{"compound": "TiNiSi2", "space_group": "Pmn21", "method": "AM05", "E_f [eV/atom]": -0.7}
{"compound": "Sn2Ge5Si", "space_group": "Pm", "system": "+4.5% uniaxial strain along [100]", "method": "GFN1-xTB (tight binding)", "V/N [Å^3/atom]": 26}
{"compound": "W3ReSe8", "space_group": "P-6m2", "system": "at 4.5 GPa", "method": "rVV10", "density of states within about 0.4 eV of the Fermi energy [states/eV per atom]": 0.260}
{"compound": "halite (NaCl)", "system": "at 1 GPa", "lab value": "NaCl (Fm-3m) at ambient pressure: band gap 9.0 eV", "method": "GW (G0W0@PBE)", "calculated minimum direct band gap [eV]": 8.278}
{"compound": "Y2ScAlO6", "space_group": "P-6m2", "method": "GGA-PBEsol", "calculated minimum direct band gap [eV]": 3.134}
{"compound": "YInSnMoS8", "space_group": "I-4m2", "system": "at 1.5 GPa", "method": "vdW-DF2", "V/N [Å^3/atom]": 28}
{"compound": "PbCu2", "space_group": "I4/mmm", "method": "PBE+D3", "remark": "doubtful: it includes the strain energy of another functional's geometry", "E_f [eV/atom]": 0.2}
{"compound": "Ag3Cu3Sn2", "space_group": "Pm", "method": "PET-OMAD-S (machine-learned potential)", "V/N [Å^3/atom]": 16}
{"compound": "luzonite AlGa3As4", "space_group": "P-43m", "method": "LDA", "remark": "without LO-TO splitting", "top zone-centre optical mode [cm^-1]": 362}
{"compound": "Ba3ZrPb2O9", "space_group": "P4/mmm", "method": "r²SCAN", "remark": "doubtful", "density of states within about 0.4 eV of the Fermi energy [states/eV per atom]": 0.025}
{"compound": "In2TeS", "space_group": "R-3m", "method": "GGA-PBE", "unit-cell edge length a [angstrom]": 4.249, "lattice parameter c [angstrom]": 20.66, "mass per unit volume [g/cm3]": 6.002, "average nearest-neighbor distance ⟨d_NN⟩ [angstrom]": 2.950, "shortest bond length from Te to its first coordination sphere [angstrom]": 3.103, "maximum distance from Te to its first-shell neighbors [angstrom]": 3.103}
{"compound": "CoPd", "space_group": "P-6m2", "system": "+1.2% uniaxial strain along [11-20]", "lab value": "unstrained CoPd (phase not stated): ordered moment 1.97 μB (for Co, neutron diffraction)", "method": "RPBE", "density of states within about 0.2 eV of the Fermi energy [states/eV per atom]": 0.995, "Fermi-surface average of v_F [10⁵ m/s]": 3.385, "near-E_F spin polarization [%]": -73.17, "maximum local spin moment [μ_B]": 1.967}
{"compound": "Sn2GeSi2", "space_group": "R3m", "system": "-1% biaxial strain in the (0001) plane", "method": "LDA", "V/N [Å^3/atom]": 25}
{"compound": "ScIn3O6", "space_group": "P-3m1", "method": "MACE-MPA-0 (machine-learned potential)", "incompressibility [GPa]": 147}
{"compound": "TiSe2O6", "space_group": "P21/c", "system": "-3% biaxial strain in the (100) plane", "lab value": "TiSe2O6 (P21/c): a = 4.741, b = 8.255, c = 6.755 Å (crystal structure determination, on the paper's own axes)", "method": "GGA-PBE", "unit-cell edge length a [angstrom]": 4.865, "unit-cell edge length b [angstrom]": 8.222, "lattice parameter c [angstrom]": 6.913, "mass per unit volume [g/cm3]": 3.854, "average nearest-neighbor distance ⟨d_NN⟩ [angstrom]": 1.743, "shortest bond length from Ti to its first coordination sphere [angstrom]": 1.925}
{"compound": "InAl2N3", "space_group": "Cm", "system": "-1.2% biaxial strain in the (010) plane", "method": "PBE0@PBE", "calculated minimum direct band gap [eV]": 3.724}